We ran HSE06 on the thallium vanadium selenide TlV₅Se₈ [Cm, No. 8] and found that its calculated Eg is 0.83 eV.
When CaSO4 [P6222] is calculated with HSE06, the calculated Eg is 7.60 eV.
We ran r2SCAN on Mg2TeSe [R3m] and found that its calculated Eg is 2.38 eV.
When the bismuth magnesium oxide Bi₂Mg₄O₉ [P3̄c1, No. 165] is calculated with HSE06, the calculated Eg is 3.03 eV.
When Y₂CS [R3̄m, No. 166] is calculated with HSE06, the calculated Eg is 0.39 eV.
We ran r2SCANh on wulfenite (PbMoO4) [I41/a] and found that its calculated Eg is 3.72 eV.
When Ba2ZnSb2 [Ibam] is calculated with HSE06, the calculated Eg is 0.81 eV.
We ran HSEsol on cubic BaZrO3 [Pm-3m] and found that its calculated Eg is 4.69 eV. Measurements on it find a band gap of 4.74 eV (cubic perovskite, UV-visible transmittance).